Y-Pd-Zn compound Y3PdZn2 in P4/mmm, tetragonal | DFT-r2SCAN | lattice constant a 3.546 Å | lattice constant c 10.57 Å | density 6.293 g/cm³ | mean distance to the nearest neighbour 3.048 Å | shortest distance between two atoms 3.038 Å
ordered Zr0.5Ti0.5Se1.25Te0.75 in P1, triclinic, As dopant on a Te site (site 2 of 3), 1 out of 9 | rVV10 | lattice constant a 6.544 Å | lattice constant b 7.396 Å | lattice constant c 7.403 Å | mean distance from the doped site to its 3 nearest neighbours 2.648 Å | change in volume per atom -0.993 %
niobium chromium aluminum carbide (Nb3CrAl2C2) in P3m1, trigonal | DFT-PBEsol | lattice constant a 3.039 Å | lattice constant c 13.48 Å | density 6.297 g/cm³ | mean distance to the nearest neighbour 2.265 Å | shortest distance between two atoms 1.984 Å
MgAl2O4 in Cmcm, Cd substituting for Al, 1 in 20 | DFT-HSE06 | lattice constant a 2.795 Å | lattice constant b 9.233 Å | lattice constant c 9.396 Å | mean distance from the doped site to its 6 nearest neighbours 2.143 Å | change in volume per atom 2.055 %
ordered GeS0.125Se0.75Te0.125 in P1, triclinic, As dopant on a Se site (site 3 of 6), 1 out of 12 | DFT-PBEsol | lattice constant a 3.891 Å | lattice constant b 7.037 Å | lattice constant c 13.51 Å | mean distance from the doped site to its 6 nearest neighbours 2.706 Å | change in volume per atom -1.097 %
Sr2CuGa in R3m | DFT-r2SCAN | lattice constant a 4.392 Å | lattice constant c 24.14 Å
Ce-Pd-Cd compound Ce2Pd2Cd in P4/mbm, tetragonal | DFT-PBEsol | lattice constant a 7.672 Å | lattice constant c 3.764 Å | density 9.078 g/cm³ | mean distance to the nearest neighbour 2.873 Å | shortest distance between two atoms 2.832 Å; vs experimental value: a = 7.779, c = 3.933 Å (X-ray diffraction)
SrCa3Pt in Pm-3m, Ag substituting for Pt, 12.5% Ag | DFT-r2SCAN | lattice constant a 5.741 Å | mean distance from the doped site to its 6 nearest neighbours 2.967 Å | change in volume per atom 1.466 %